Calculated properties

| Crystal | Space group | Case | measured | Theory | Result |
|---|---|---|---|---|---|
| MnTiP2 | P-3m1 | - | - | DFT (PBE) | length of lattice vector a 3.402 Å; c 5.753 Å |
| BaSn5 | P6/mmm | Ge substituting for Sn (4-fold site), 20% Ge | - | DFT (PBEsol) | length of lattice vector a 5.234 Å; c 7.047 Å; ⟨d⟩ from the doped site to its 4 NNs 2.967 Å; per-atom volume change ΔV/V_0 -4.338 % |
| BaCO3 (barium carbonate) | C2/m | B replacing C (BC), 16.7% B substitution | - | DFT (PBEsol) | length of lattice vector a 7.405 Å; lattice parameter b 5.272 Å; c 8.763 Å; ⟨d⟩ from the doped site to its 3 NNs 1.368 Å; per-atom volume change ΔV/V_0 0.796 % |
| SrInAs | P3m1 | - | - | DFT (PBEsol) | length of lattice vector a 4.283 Å; c 5.492 Å |
| HfTiSi4 | F222 | Nb substituting for Hf, 1 in 6 | - | DFT (PBE) | length of lattice vector a 4.917 Å; lattice parameter b 8.438 Å; c 8.741 Å; ⟨d⟩ from the doped site to its 10 NNs 2.719 Å; per-atom volume change ΔV/V_0 -0.900 % |
| Sn3Ge3N8 | Pm | - | - | DFT (PBE) | length of lattice vector a 8.491 Å; lattice parameter b 3.283 Å; c 8.535 Å |
| Ga3Al3P2As4 | P3m1 | Si substituting for Ga (site 1 of 3), 1 in 9 | - | DFT (PBEsol) | length of lattice vector a 3.953 Å; c 19.44 Å; ⟨d⟩ from the doped site to its 4 NNs 2.353 Å; per-atom volume change ΔV/V_0 -0.034 % |
| Ga7AlAs8 | Pm | N replacing As (NAs) (site 1 of 6), 1/16 substitution | - | r2SCAN meta-GGA | length of lattice vector a 6.500 Å; lattice parameter b 7.877 Å; c 6.823 Å; ⟨d⟩ from the doped site to its 4 NNs 2.047 Å; per-atom volume change ΔV/V_0 -4.084 % |
| Li2GaPTe | P4/mmm | - | - | DFT (PBE) | length of lattice vector a 3.622 Å; c 7.803 Å; crystal density 3.928 g/cc; mean nearest-neighbour distance 2.581 Å; minimum distance between any two atoms 2.469 Å |
| wurtzite magnesium telluride | P63mc | -0.5% biaxial strain in the (0001) plane | unstrained MgTe (P63mc): a = 4.54, c = 7.395 Å | DFT (PBE) | length of lattice vector a 4.585 Å; c 7.530 Å |
| NaPt2Se3 | P63mc | As replacing Se (AsSe) (site 2 of 2), 1/12 substitution | - | DFT (PBEsol) | length of lattice vector a 7.442 Å; c 11.22 Å; ⟨d⟩ from the doped site to its 3 NNs 2.416 Å; per-atom volume change ΔV/V_0 -0.139 % |
| cubic zirconium(III) nitride | - | - | a = 4.57 Å | DFT (PBEsol) | length of lattice vector a 4.544 Å |